Within r2SCAN meta-GGA, ZnMg3S3Se [R3m] (+1.5% biaxial strain in the (11-20) plane) is found to have a calculated direct band gap of 2.617 eV. tetragonal Cs<sub>3</sub>RbN<sub>6</sub>I<sub>2</sub> [#75] was studied in HSE06 hybrid DFT, where its calculated direct band gap equals 5.356 eV. Within r2SCAN meta-GGA, orthorhombic GeO<sub>2</sub> [#46] (uniaxial strain ∥ [100]: -2%) is found to have a calculated direct band gap of 4.649 eV. Measurements on unstrained GeO2 (rutile, P42/mnm) find a band gap of 4.6 eV (single crystal, spectroscopic ellipsometry). Within DFT-LDA, CdI2-type HfS<sub>2</sub> ((0001) plane strained biaxially by +1.5%, remaining dimensions unchanged) is found to have a calculated direct band gap of 1.735 eV.